{"formula": "AcCuF6", "sg": "C2/m, no. 12", "case": "P = 10 GPa", "xc": "DFT-HSE06", "magnetization M [μB per atom]": 0.00}
{"formula": "TiAuAl", "sg": "F-43m, no. 216", "xc": "DFT-PBEsol", "calculated minimum direct energy gap [eV]": 0.761}
{"formula": "MgHf2Au3", "sg": "P4/mmm, no. 123", "case": "P = 2.5 GPa", "xc": "PET-OMat-S (machine-learned potential)", "remark": "without LO-TO splitting", "highest phonon wavenumber at q = 0 (without LO–TO splitting) [cm-1]": 238}
{"formula": "SrCuIn3", "sg": "I4mm", "xc": "DFT-PBEsol", "near-Fermi-level density of states (DOS, window half-width ≈ 0.2 eV) [states/eV per atom]": 0.374, "G_VRH [GPa]": 26.30, "aggregate Young's modulus Y (VRH) [GPa]": 67.92, "C11 [GPa]": 89.34, "C12 [GPa]": 24.66, "C13 [GPa]": 44.98}
{"formula": "Ti2Cr", "sg": "Cmcm, no. 63", "case": "[010] axis strained uniaxially by -2.4%", "xc": "DFT-PBEsol", "lowest Γ-point phonon frequency excluding acoustic modes (imaginary reported as negative) [cm-1]": 101.0}
{"formula": "WCu5", "sg": "R32", "xc": "DFT-r2SCAN", "density [g/cc]": 11.23, "mean nearest-neighbor separation [angstrom]": 2.557, "cell parameter a [angstrom]": 4.470, "c lattice constant [angstrom]": 12.86, "average Cu-site bond length (12 nearest neighbors) [angstrom]": 2.595}
{"formula": "Mg6AlSn", "sg": "Amm2, no. 38", "xc": "DFT (LDA)", "near-Fermi-level density of states (DOS, window half-width ≈ 0.2 eV) [states/eV per atom]": 0.339}
{"formula": "beta-Li3N", "sg": "P63/mmc", "xc": "DFT-HSE06", "volume per atom [Å3/atom]": 8.3, "experiment": "Li3N (P6/mmm): volume = 11.36 Å³/atom (diffraction)"}
{"formula": "Ba6Se3Te2S", "sg": "C2/m, no. 12", "xc": "DFT-r2SCAN", "remark": "doubtful", "conduction-band effective mass [m₀]": 0.42}
{"formula": "GaBiO4", "sg": "Cmmm, no. 65", "xc": "DFT-HSE06", "volume per atom [Å3/atom]": 11.6}
{"formula": "CaO2", "sg": "Cmcm, no. 63", "xc": "DFT-PBEsol", "lowest Γ-point phonon frequency excluding acoustic modes (imaginary reported as negative) [cm-1]": 27.69}
{"formula": "LiMgTlO3", "sg": "Imm2, no. 44", "xc": "PET-OMat-S (machine-learned potential)", "G_VRH [GPa]": 41.10, "aggregate Young's modulus Y (VRH) [GPa]": 107.9, "Poisson's ratio (Voigt–Reuss–Hill average)": 0.312, "polycrystalline longitudinal sound velocity [km/s]": 4.729, "v_t (polycrystal) [km/s]": 2.470, "Θ_D (elastic) [K]": 362.9}
{"formula": "BaRhZn2", "sg": "R3m, no. 160", "xc": "DFT (LDA)", "near-Fermi-level density of states (DOS, window half-width ≈ 0.2 eV) [states/eV per atom]": 0.490, "average band velocity magnitude at E_F [10⁵ m/s]": 4.134}
{"formula": "LiLaAg2", "sg": "R-3m, no. 166", "xc": "DFT (LDA)", "ΔH_f [eV atom⁻¹]": -0.21}
{"formula": "D03 Cu3Al", "case": "[111] axis strained uniaxially by -1.5%", "xc": "MS-PBEl", "near-Fermi-level density of states (DOS, window half-width ≈ 0.2 eV) [states/eV per atom]": 0.261, "average band velocity magnitude at E_F [10⁵ m/s]": 11.93, "energy relative to the unstrained structure [meV atom⁻¹]": 3.258, "uniaxial stress σ (positive in tension) [GPa]": -4.606}
{"formula": "PtBr3I", "sg": "C2/m, no. 12", "xc": "rVV10", "remark": "doubtful: the gap is so narrow that the bands may be inverted", "orientationally averaged effective hole mass (harmonic average) [m₀]": 0.756}